Simulation summary

Mg2Pb3S3Se2 (Imm2), at 4 GPa by DFT (r2SCAN) → calculated E_gap 0.73 eV
LuMn2Sn2 (#139), -1.5% biaxial strain in the (100) plane by hybrid DFT (HSE06) (remark: not the ground state) → calculated E_gap 0.00 eV
NOCl (#62) by GW (G0W0 from r2SCAN) → calculated E_gap 3.07 eV
ordered GeS0.5Se0.5 (#26) by GW (G0W0 from PBE) → calculated E_gap 1.33 eV; vs observed: GeS0.5Se0.5 (alloy, Pnma): band gap = 1.28 eV (optical absorption)
Co3RuNi4Si4 (#2), +1% biaxial strain in the (100) plane by DFT (LDA) → calculated E_gap 0.00 eV
CsKNa2Zn4P4 (I4mm) by M06-SX → calculated E_gap 1.05 eV
Sr2SH2 (#164) by DFT (PBEsol) → calculated E_gap 1.67 eV
Bi3Se3O2 (I4/mmm) by HSE06+D3(BJ) → calculated E_gap 0.89 eV
α-PbO2 by HSE12 → calculated E_gap 0.46 eV; vs observed: PbO2 (β, P42/mnm): optical gap = 1.7 eV
Ir7Al (#139), on the lattice of Ni7Al by HSE12 → calculated E_gap 0.00 eV
AuCuBr6 (R-3) by mBEEF (remark: doubtful: the gap is so narrow that the bands may be crossed or inverted) → calculated E_gap 0.09 eV
Pb4SrTe5 (#166) by hybrid DFT (HSE06) → calculated E_gap 1.47 eV